First-principles data

## CdK4As2 (R-3m), on the lattice of K4ZnAs2
HSE06@PBE results
calculated Eg^dir: 1.509 eV

## Cu3TeS3Cl (R3m)
HSEsol results
calculated Eg^dir: 1.933 eV

## Ga2PAs (P3m1), +2.4% biaxial strain in the (0001) plane
GW (G₀W₀@PBE) results
calculated Eg^dir: 0.988 eV
experiment: GaP0.5As0.5 (alloy, F-43m): smallest direct gap = 2.04 eV (polycrystal, 1e+17 carriers per cm³, 300 K, electroreflectance)

## Sc2Zn3Sb4 (P-43m), at 1 GPa
HSE06 results
calculated Eg^dir: 1.650 eV

## Ba10N5ClBr4 (R-3m)
AM05 results
calculated Eg^dir: 1.198 eV

## CsCl-type LiCl
GW (G₀W₀@PBEsol) results
calculated Eg^dir: 7.354 eV
experiment: LiCl (Fm-3m): optical gap = 8.6 eV (lowest absorption peak)

## rock salt NaCl, on the lattice of AgCl
HSE06 results
calculated Eg^dir: 6.657 eV
experiment: unstrained NaCl (NaCl structure, Fm-3m): band gap = 8.6 eV

## NaNO2 (Imm2)
GW (G₀W₀@PBE) results
calculated Eg^dir: 6.804 eV
experiment: optical gap = 3.14 eV (293.15 K, optical absorption edge)

## Te2V2O9 (Fdd2), -1.5% biaxial strain in the (001) plane
r²SCAN results
calculated Eg^dir: 2.315 eV
experiment: Te2V2O9 (Fdd2): optical gap = 2.0 eV (roughly, from the cutoff near 620 nm, at an unstated temperature, by optical transmission, on a single crystal)

## InAl2N3 (Cmc21), +1.5% biaxial strain in the (001) plane
PW91 results
calculated Eg^dir: 2.050 eV

## SnO2 (P6222)
PBE results
calculated Eg^dir: 2.063 eV
experiment: SnO2 (tetragonal, P42/mnm): band gap = 3.6 eV

## gamma-CuI
GW (G₀W₀@PBE) results
calculated Eg^dir: 1.688 eV
experiment: band gap = 3.1 eV (zincblende)

## Nb2O5 (I4/mmm), at 1.5 GPa
LDA results
calculated Eg^dir: 0.758 eV
experiment: Nb2O5 (orthorhombic, Pbam) at ambient pressure: band gap = 3.5 eV

## PHF2 (P212121), at 3 GPa
HSE06@PBE results
calculated Eg^dir: 3.626 eV

## anatase TiO2 (I41/amd), +2% uniaxial strain along [110], other dimensions held
HSEsol results
calculated Eg^dir: 3.772 eV
experiment: unstrained TiO2 (anatase, I41/amd): smallest direct gap = 3.5 eV

## InTe, sheet
HSE06@PBE results
calculated Eg^dir: 1.958 eV

## SnGeO4 (Cmmm), +1.5% uniaxial strain along [010], other dimensions held
HSE06@PBE results
calculated Eg^dir: 2.232 eV

## In2WO6 (P42/mnm), +2% biaxial strain in the (001) plane
PBE results
calculated Eg^dir: 1.485 eV

## NbTaLi2O6 (R3)
rSCAN results
calculated Eg^dir: 4.535 eV

## zinc blende AlAs (F-43m), -3% biaxial strain in the (001) plane
PBE results
calculated Eg^dir: 1.862 eV
experiment: unstrained AlAs (zincblende, F-43m): smallest direct gap = 2.95 eV (300 K)

## In3GaSe4 (I422), -1.2% biaxial strain in the (110) plane
PBE results
calculated Eg^dir: 0.414 eV

## MoSTe (P63mc)
SCAN results
calculated Eg^dir: 1.391 eV

## h-BN (P63/mmc)
GFN1-xTB (tight binding) results
calculated Eg^dir: 3.349 eV
experiment: BN (hexagonal (layered), P63/mmc): smallest direct gap = 6.42 eV (film, 300 K, photocurrent excitation spectroscopy)

## Sb2CO5 (Imm2), at 4.5 GPa
LDA results
calculated Eg^dir: 1.274 eV

## PbZrBa2O6 (I4/m), +1.6% biaxial strain in the (001) plane, other dimensions held
HSE06@PBE results
calculated Eg^dir: 3.627 eV

## Al2PSb (R3m), -2% biaxial strain in the (0001) plane
r2SCAN+rVV10 results
calculated Eg^dir: 0.914 eV

## Ga3Sc2AlN6 (P3m1), +2% uniaxial strain along [0001]
HSEsol results
calculated Eg^dir: 2.882 eV

## cubic TiSrO3 (Pm-3m), +1.6% biaxial strain in the (001) plane, other dimensions held
r²SCAN results
calculated Eg^dir: 2.650 eV
experiment: unstrained TiSrO3 (cubic perovskite, Pm-3m): smallest direct gap = 3.75 eV (Γ-Γ)

## NbY3O7 (Cmmm)
HSE06@PBE results
calculated Eg^dir: 4.779 eV

## NaCdBO3 (C2/c)
LAK results
calculated Eg^dir: 2.824 eV

## AlZnScO4 (R3m), -1.2% biaxial strain in the (0001) plane
PW91 results
calculated Eg^dir: 3.466 eV

## PbBi2Nb2O9 (I4/mmm)
LDA results
calculated Eg^dir: 2.074 eV